According to DFT (PBEsol), GaAl2P2As (space group P3m1) (remark: without LO-TO splitting) has an ω$_{max}$(Γ) of 432 cm^-1.
At the HSE06 hybrid DFT level, Heusler MnCo$_{2}$Sn (ε_[110] = +1.5%, uniaxial) (remark: doubtful; without LO-TO splitting) shows an ω$_{max}$(Γ) of 230 cm^-1.
According to r2SCAN meta-GGA, V$_{2}$Rh$_{3}$ (space group Immm, orthorhombic) (at 12 GPa) (remark: without LO-TO splitting) has an ω$_{max}$(Γ) of 289 cm^-1.
At the r2SCAN meta-GGA level, SiO$_{2}$ (space group Pbca, orthorhombic) (remark: without LO-TO splitting) shows an ω$_{max}$(Γ) of 993 cm^-1. Experiment gives SiO2 (rutile (stishovite), P42/mnm) a highest zone-centre phonon of 967 cm⁻¹ (Raman scattering).
According to r2SCAN+D3(BJ), LaHTeSe (space group Pm) (remark: without LO-TO splitting) has an ω$_{max}$(Γ) of 2345 cm^-1.
According to rVV10, ZrTeHI (space group R3m, rhombohedral) (remark: without LO-TO splitting) has an ω$_{max}$(Γ) of 881 cm^-1.
According to DFT (PBEsol), Al2PAs (space group P3m1) (on the lattice of Ga2PAs) (remark: without LO-TO splitting) has an ω$_{max}$(Γ) of 461 cm^-1.
At the HSE06+D3 level, HP1-SiS2 (space group P21/c) (remark: without LO-TO splitting) shows an ω$_{max}$(Γ) of 617 cm^-1. Experiment gives SiS2 (bulk chain structure of edge-sharing tetrahedra, Ibam) a highest zone-centre phonon of 630 cm⁻¹ (Raman).
According to DFT (PBEsol), cuprite (Cu$_{2}$O) (at 8 GPa) (remark: without LO-TO splitting) has an ω$_{max}$(Γ) of 711 cm^-1. In the lab, Cu2O (cuprite, Pn-3m) at ambient pressure shows a highest zone-centre phonon of 605 cm⁻¹ (single crystal, infrared reflectance with Kramers-Kronig transformation).
According to PET-MAD-S 1.6 (machine-learned potential), Au$_{2}$PtZn$_{4}$ (space group R$\bar{3}$m, rhombohedral) (remark: without LO-TO splitting) has an ω$_{max}$(Γ) of 187 cm^-1.
According to DFT (PBEsol), MgCdSi$_{2}$P$_{4}$ (space group I$\bar{4}$, tetragonal) ((001) in-plane biaxial strain of -1.2%) (remark: without LO-TO splitting) has an ω$_{max}$(Γ) of 480 cm^-1.
According to DFT (PBEsol), hexagonal perovskite BaNiO3 ((0001)-plane biaxial strain: +2%) (remark: without LO-TO splitting) has an ω$_{max}$(Γ) of 636 cm^-1.
At the HSE06 hybrid DFT level, TiPt$_{6}$Pd (space group P4/mmm, tetragonal) (at 15 GPa) (remark: without LO-TO splitting) shows an ω$_{max}$(Γ) of 230 cm^-1.
At the HSE06+D3(BJ) level, SnPt$_{2}$Se$_{6}$ (space group P$\bar{3}$m1, trigonal) (remark: without LO-TO splitting) shows an ω$_{max}$(Γ) of 268 cm^-1.
According to MACE-MPA-0 (machine-learned potential), TaRu$_{3}$ (space group P6$_{3}$/mmc, hexagonal) (remark: without LO-TO splitting) has an ω$_{max}$(Γ) of 196 cm^-1.
At the PET-MAD-S 1.6 (machine-learned potential) level, CsC$_{2}$N$_{2}$Br (space group R$\bar{3}$m, rhombohedral) (remark: without LO-TO splitting) shows an ω$_{max}$(Γ) of 2170 cm^-1.
According to DFT (PBEsol), Zn6Se2TeS3 (space group P1) (remark: without LO-TO splitting) has an ω$_{max}$(Γ) of 316 cm^-1.
At the DFT (PBEsol) level, CsIrSe2 (space group P6_3/mmc, No. 194) (with the lattice vectors of CsIrS2) (remark: without LO-TO splitting) shows an ω$_{max}$(Γ) of 256 cm^-1.
At the DFT (PBEsol) level, La2C2P4ClF (space group Pm) (remark: without LO-TO splitting) shows an ω$_{max}$(Γ) of 1274 cm^-1.
According to DFT-LDA, CsH$_{2}$N (space group Cm, monoclinic) ((100) in-plane biaxial strain of +2%) (remark: without LO-TO splitting) has an ω$_{max}$(Γ) of 3415 cm^-1.
At the WC level, Pt$_{2}$AgGa (space group I4/mmm, tetragonal) (remark: without LO-TO splitting) shows an ω$_{max}$(Γ) of 219 cm^-1.
According to MACE-MPA-0 (machine-learned potential), GaVO$_{4}$ (space group P2/c, monoclinic) (in the GaTaO$_{4}$ lattice) (remark: without LO-TO splitting) has an ω$_{max}$(Γ) of 701 cm^-1.
According to DFT (PBEsol), K$_{2}$Li$_{2}$SeTe (space group P4mm, tetragonal) (remark: without LO-TO splitting) has an ω$_{max}$(Γ) of 351 cm^-1.
According to r2SCAN meta-GGA, MgZn$_{6}$Te$_{7}$ (space group R3m, rhombohedral) (remark: without LO-TO splitting) has an ω$_{max}$(Γ) of 291 cm^-1.
According to r2SCAN meta-GGA, NiAgCu3 (space group Imm2) (+3% biaxial strain in the (001) plane, other dimensions held) (remark: without LO-TO splitting) has an ω$_{max}$(Γ) of 225 cm^-1.
According to DFT (PBEsol), SrRu3Ga2 (space group P6/mmm) (remark: without LO-TO splitting) has an ω$_{max}$(Γ) of 280 cm^-1.
According to r2SCAN meta-GGA, KAgC2 (space group P4/mmm) (remark: without LO-TO splitting) has an ω$_{max}$(Γ) of 2014 cm^-1. Experimentally, it has a highest zone-centre phonon of 1963 cm⁻¹ (Raman).
At the DFT (PBEsol) level, RbCu$_{3}$OSe (space group P3m1, trigonal) (remark: without LO-TO splitting) shows an ω$_{max}$(Γ) of 556 cm^-1.
According to r2SCAN meta-GGA, B$_{6}$P$_{2}$AsSb$_{3}$ (space group P3m1, trigonal) (remark: without LO-TO splitting) has an ω$_{max}$(Γ) of 775 cm^-1.
According to DFT (PBEsol), ZrTiO$_{4}$ (space group C2, monoclinic) ((001) in-plane biaxial strain of -3%) (remark: without LO-TO splitting) has an ω$_{max}$(Γ) of 702 cm^-1. Measurements on unstrained ZrTiO4 (alloy, Pbcn) find a highest zone-centre phonon of 799 cm⁻¹ (Raman spectroscopy).
At the MACE-MPA-0 (machine-learned potential) level, Ga$_{2}$PSb (space group R3m, rhombohedral) ((0001) in-plane biaxial strain of +1.2%) (remark: without LO-TO splitting) shows an ω$_{max}$(Γ) of 349 cm^-1.
According to DFT (PBEsol), In2SnS5 (space group P1) (on the lattice of In2SnSe5) (remark: without LO-TO splitting) has an ω$_{max}$(Γ) of 360 cm^-1.